{"formula": "Cd4S7SeZn4", "sg": "P3m1", "xc": "Stillinger-Weber (force field)", "V/N [A^3/atom]": 23}
{"formula": "Mg2O4S2SnZr", "sg": "I4/m", "xc": "MACE-MPA-0 (machine-learned potential)", "V/N [A^3/atom]": 16}
{"formula": "PtCoPd", "sg": "I4mm", "xc": "MACE-MPA-0 (machine-learned potential)", "V/N [A^3/atom]": 14}
{"formula": "Fe2Co2PtNi", "sg": "P4/mmm", "xc": "MACE-MPA-0 (machine-learned potential)", "V/N [A^3/atom]": 12}
{"formula": "tungsten digermanide", "sg": "I4/mmm", "case": "at 4.5 GPa", "xc": "GGA-PBE", "V/N [A^3/atom]": 15}
{"formula": "CoNi4Si10", "sg": "Immm", "case": "+1% uniaxial strain along [001]", "xc": "MACE-MPA-0 (machine-learned potential)", "V/N [A^3/atom]": 13}
{"formula": "L12 yttrium trialuminide", "xc": "SCAN", "V/N [A^3/atom]": 19}
{"formula": "HfO6Sr2Ta", "sg": "P4/mmm", "xc": "r2SCAN+rVV10", "V/N [A^3/atom]": 13}
{"formula": "HfNb3", "sg": "P-6m2", "xc": "r²SCAN", "V/N [A^3/atom]": 19}
{"formula": "Ge2Pb3Te5", "sg": "R-3m", "case": "+1% biaxial strain in the (10-10) plane", "xc": "GGA-PBEsol", "V/N [A^3/atom]": 31}
{"formula": "3R-TaS2", "sg": "R3m", "xc": "PBE+D3(BJ)", "V/N [A^3/atom]": 19, "expt.": "TaS2 (Fmm2): volume = 35.06 Å³/atom (diffraction)"}
{"formula": "Cl3Cs2GeI3", "sg": "R3m", "case": "+1.5% uniaxial strain along [0001]", "xc": "GGA-PBE", "V/N [A^3/atom]": 42}
{"formula": "Fe6Ge3LuSi3", "sg": "P-6m2", "xc": "SevenNet-l3i5 (machine-learned potential)", "V/N [A^3/atom]": 13}
{"formula": "orthorhombic perovskite barium metatitanate", "case": "+3% biaxial strain in the (001) plane", "xc": "LDA", "V/N [A^3/atom]": 13, "expt.": "unstrained BaTiO3 (Amm2): volume = 12.85 Å³/atom (diffraction)"}
{"formula": "BiPd2Sb", "sg": "P-6m2", "xc": "r²SCAN", "V/N [A^3/atom]": 22}
{"formula": "BiFeLa2O6", "sg": "R-3", "case": "+0.8% uniaxial strain along [1-100]", "xc": "r²SCAN", "V/N [A^3/atom]": 15}